DFT results

ordered Ge0.125Si0.875 [No. 215] was studied in DFT-HSE06, where its computed VBM–CBM gap equals 0.97 eV.
SiAs [No. 194] was studied in DFT-HSE06, where its computed VBM–CBM gap equals 0.95 eV. Experiment gives SiAs (C2/m) a band gap of 1.45 eV (powder, diffuse reflectance).